TiWMo2Al12 (P-1) by DFT-PBE => cell volume per atom 15.3 Å^3/atom
In3TeSeS (Cm) by PET-MAD-S 1.6+D3(BJ) (machine-learned potential) => cell volume per atom 30.6 Å^3/atom
tellurium, thin film exposing the (0001) face, about 12 Å thick by PW91 => E_vac − E_CBM 5.01 eV
vacancy-ordered double perovskite Rb2WCl6 (Fm-3m), neutral V_Rb, 36-atom cell by DFT-r2SCAN (remark: doubtful) => DOS within ~0.4 eV of E_F 0.755 states/eV per atom
gallium(II) telluride (R3m) by HSE06@PBE => calculated direct band gap 1.264 eV; vs experimental value: GaTe (P63/mmc): smallest direct gap = 1.45 eV (film, optical transmission)
3R-molybdenum diselenide, 2D slab, 3 layers by SevenNet-l3i5+D3(BJ) (machine-learned potential) => cleavage energy 0.56 J m⁻²
Ag6ZnIn (P4/mmm) by DFT-PBEsol => DOS within ~0.4 eV of E_F 0.301 states/eV per atom
Ta5Al2C3 (R-3m) by PET-OMat-S (machine-learned potential) => incompressibility 205 GPa
Sr2PdZnSi6 (Cm), (010) facet, 6.6 Å film by DFT-PBE (remark: doubtful) => DOS within ~0.2 eV of E_F 0.359 states/eV per atom
beta-lead monoxide, Ga_Pb, 1 in 16 by r²SCAN+rVV10 (remark: doubtful: the result may have an error that comes from the set-up or the analysis) => maximum site-projected spin moment 0.086 μ_B
galena (PbS) (Fm-3m) by DFT-PBEsol => speed of sound (longitudinal, polycrystalline) 3.728 km/s, polycrystalline shear wave velocity 2.116 km/s, Θ_D (elastic) 236.3 K; vs experimental value: longitudinal speed of sound = 3450 m/s (300 K, ultrasonic pulse-echo), transverse speed of sound = 1910 m/s (NaCl type), Debye temperature = 228 K
LiGa3 (Pm-3m), (111) facet, 9.3 Å film by DFT-PBE => work function Φ 3.98 eV